DFT results

When KZnSb (P63/mmc) is measured, the volume is 31.24 Å³/atom (diffraction). Calculations on KZnSb (space group P63/mmc) with PET-MAD-S 1.6 (machine-learned potential) yield a volume of 31 Å³/atom. Calculations on RhZnAl4 (space group I41/amd) with DFT-PBEsol (remark: without LO-TO splitting) yield a highest zone-center phonon frequency of 344 cm-1. Calculations on Heusler ZrRu2Sn ((001) plane strained biaxially by +0.5%) with DFT-HSE06 (remark: without LO-TO splitting) yield a highest zone-center phonon frequency of 225 cm-1. With DFT-r2SCAN, we obtain for lead hafnate (space group C2/m) a formation energy of -2.7 eV/atom. Calculations on Hf2TiS3 (space group P-62c) with DFT-PBEsol yield a shear modulus (Hill average) of 102.5 GPa, a Young's modulus (Hill average) of 253.3 GPa, a highest zone-centre vibration of the computed cell of 381.9 cm⁻¹, an energy of mixing from TiS and HfS in the P-6m2 structure of 17.90 meV/atom, a Poisson's ratio (Hill average) of 0.236 and a longitudinal speed of sound in a polycrystal of 5.843 km/s. With DFT (LDA), we obtain for CsAgSnCl6 (space group P312) (remark: without LO-TO splitting) a highest zone-center phonon frequency of 289 cm-1. With DFT-r2SCAN, we obtain for chalcopyrite magnesium silicon arsenide ((001) plane strained biaxially by -1.5%) an energy relative to the unstrained cell of 2.581 meV/atom and a mean in-plane stress, positive in tension of -1.198 GPa. With B1WC, we obtain for MnCdTe2 (space group P-4m2) a volume of 33 Å³/atom. With MACE-MPA-0 (machine-learned potential), we obtain for Mo6B3C (space group Amm2) a lowest optical phonon at the zone centre (negative if imaginary) of 104.5 cm⁻¹. In experiments on unstrained ZnTe (zinc blende, F-43m), the highest zone-centre phonon is 177 cm⁻¹ (single crystal, 300 K, off-resonance Raman). With DFT-r2SCAN, we obtain for ZnTe (space group F-43m) (+0.8% uniaxial strain along [111]) (remark: without LO-TO splitting) a highest zone-center phonon frequency of 175 cm-1. Calculations on Li3Cl2At (space group Imm2) with PBEsol+SOC (remark: doubtful: it includes the strain energy of another functional's geometry) yield a formation energy of -1.5 eV/atom. With DFT-HSE06, we obtain for lithium hexafluoroarsenate (space group Fm-3m) a theoretical smallest direct gap of 8.166 eV. Calculations on SrIn4AgPd2 (space group Immm) with DFT-r2SCAN yield a lowest optical phonon at the zone centre (negative if imaginary) of 45.17 cm⁻¹. With PET-OMat-S (machine-learned potential), we obtain for CdHgMn2Te4 (space group P3m1) (remark: not the ground state) a formation energy of -0.2 eV/atom. With rMS-RPBEl, we obtain for In2Ga2SSe3 (space group Cm) a mean electron effective mass of 0.18 m_e. With DFT-r2SCAN, we obtain for titanium dioxide(B) (space group C2/m) (under +2.25% shear between [001] and [010]) an energy relative to the unstrained cell of 1.195 meV/atom and a shear stress of 1.431 GPa. Calculations on SC16 aluminum arsenide (constrained to the GaAs lattice) with DFT-r2SCAN yield a mean distance to the nearest neighbour of 2.407 Å and a mean distance from the Al site to its 4 nearest neighbours of 2.486 Å. Calculations on Hf2TiV3In2C2 (space group Fmmm) with SevenNet-0 (machine-learned potential) yield a formation energy of -0.4 eV/atom. Calculations on MoOBr2I2 (space group C2/m) (+0.75% biaxial strain in the (001) plane) with r²SCAN+rVV10 (remark: without LO-TO splitting) yield a highest zone-center phonon frequency of 423 cm-1. With PBE0, we obtain for ScInGa2N4 (space group Cm) a theoretical smallest direct gap of 3.473 eV. Calculations on Nb5Ni (space group Cmmm) ((001) plane strained biaxially by +2%) with DFT-r2SCAN yield a lattice constant a of 4.663 Å, a lattice constant b of 13.58 Å, a lattice constant c of 3.238 Å, a density of 8.472 g/cm³, a mean distance to the nearest neighbour of 2.741 Å and a shortest distance from Ni to its first shell of neighbours of 2.736 Å. Calculations on ordered Ga0.25Al0.75N (space group P-4m2) ((100) plane strained biaxially by +2%) with PET-OMat-S (machine-learned potential) yield an energy relative to the unstrained cell of 11.34 meV/atom and a mean in-plane stress, positive in tension of 8.087 GPa. Calculations on MgBi2O6 (space group P42/mnm) (-0.5% biaxial strain in the (001) plane) with DFT (LDA) yield a volume of 13 Å³/atom. Calculations on TaNb2B6 (space group R-3m) with rev-vdW-DF2 yield a density of states within about 0.2 eV of the Fermi level of 0.353 states/eV per atom. With HSE12s, we obtain for Nb2Ni (space group P63/mmc) a volume of 15 Å³/atom. With N12-SX, we obtain for MgAg2SiSe4 (space group I-42m) (+3% uniaxial strain along [001]) a theoretical band gap of 1.8 eV. With DFT-r2SCAN, we obtain for Co2SbAsO2 (space group P21) (remark: without LO-TO splitting) a highest zone-center phonon frequency of 565 cm-1. With DFT-r2SCAN, we obtain for Sc4As3Te (space group Cmmm) a theoretical band gap of 0.0 eV. With r²SCAN+rVV10, we obtain for FeCo2PtN (space group P4/mmm) a volume of 11 Å³/atom. Calculations on Cs4TlI4Cl (space group I4) (under uniaxial strain of +0.8% in the [100] direction) with DFT (LDA) yield a theoretical smallest direct gap of 3.549 eV. Calculations on NiCu3Ag2 (space group P-3m1) (under uniaxial strain of +2% in the [0001] direction) with DFT-HSE06 yield a lowest optical phonon at the zone centre (negative if imaginary) of 40.55 cm⁻¹. With DFT-HSE06, we obtain for Ga5N3As2 (space group R3m) a theoretical band gap of 0.0 eV.